With r²SCAN, we obtain for a Ti(V) center in scandium vanadate in Cmcm (1 in 6) a total magnetization of the cell of 1 μ_B and a largest single-site spin moment (m_max) of 0.286 μ_B.

With r2SCAN+D3(BJ), we obtain for a two-dimensional crystal of HfS8TaV2 in P2/m (2 layers) a work function φ of 5.90 eV.

Calculations on a neutral V(Sr) center in Au3Ga4Sr2Zn in P-4m2 (40-atom cell) with HSE06 yield a density of states within about 0.4 eV of the Fermi energy of 0.400 states/eV per atom.

With LDA, we obtain for the CoV8 (110) surface in I4/mmm (18.5 Å film) a work function φ of 5.23 eV.

Calculations on Ag2InO4Sc in P-3m1 with MACE-MPA-0 (machine-learned potential) yield a volume of 14.9 Å³ per atom.

As measured, BaMoO4 (I41/a) has an optical gap of 4.47 eV (scheelite, powder, ball-milled 30 min at 850 rpm, crystallite size 27 nm, UV-Vis absorption). With HISS, we obtain for scheelite-type BaMoO4 in I41/a a computed energy band gap of 6.47 eV.

With HSE12s, we obtain for CHfSbZr in P-3m1 a density of states within about 0.2 eV of the Fermi energy of 0.419 states/eV per atom.

Calculations on the Rh5W (10-10) surface in P-62m (4.1 Å film) with HSE06 yield a computed energy band gap of 0.00 eV.

With r²SCAN, we obtain for a neutral N(i) center in Ga6InN7 in R3 (28-atom cell, from the pure elements) an energy of formation of 4.34 eV.

With GGA-PBEsol, we obtain for an Au(Co) center in CoIr3 in Imm2 (1 in 9) a density of states within about 0.4 eV of the Fermi energy of 1.126 states/eV per atom, a spin polarisation of the electronic states near the Fermi level of -2.63 %, a total magnetization of the cell of 20.97 μ_B and a largest single-site spin moment (m_max) of 1.865 μ_B.

Calculations on the (110) surface of inverse Heusler Fe2CoSi in F-43m (3.9 Å film) with HISS (remark: doubtful: it includes the strain energy of another functional's geometry) yield a surface energy of 1.33 J/m^2.

With r²SCAN, we obtain for a neutral Vac(C) center (next to 2 Nb, 3 Ta and 1 V) in C3NbTa3V2 in Cm (27-atom cell) an average outward movement of the atoms coordinating the defect site of 0.042 Å and a maximum host-atom displacement of 0.151 Å.

With PET-OMAD-S (machine-learned potential), we obtain for BaIrAs2 in Cmcm a bulk modulus K of 88 GPa.

When Ag2SeO3 (P21/c) is measured, the band gap is 3.72 eV (powder, diffuse reflectance). Calculations on silver selenite in P21/c with GGA-PBEsol (remark: doubtful: it relaxed to a cell whose proportions differ from the given one's by over 8%) yield a computed max. energy gap near EF of 1.695 eV and a computed energy of the lowest unoccupied state relative to the highest occupied state of 1.695 eV.

With PET-OMat-S+D3(BJ) (machine-learned potential), we obtain for SrMg2H6 in P-31m an isotropic shear modulus μ (Hill approximation) of 19.88 GPa, an E_Hill of 50.88 GPa, a C11 of 74.53 GPa, a C12 of 26.42 GPa, a C13 of 23.57 GPa and a C33 of 54.47 GPa.

Calculations on a Fe(Ni) center in NiRhScZn in F-43m (1 in 8) with HSE06 yield a ΔE_sub of 1.91 eV.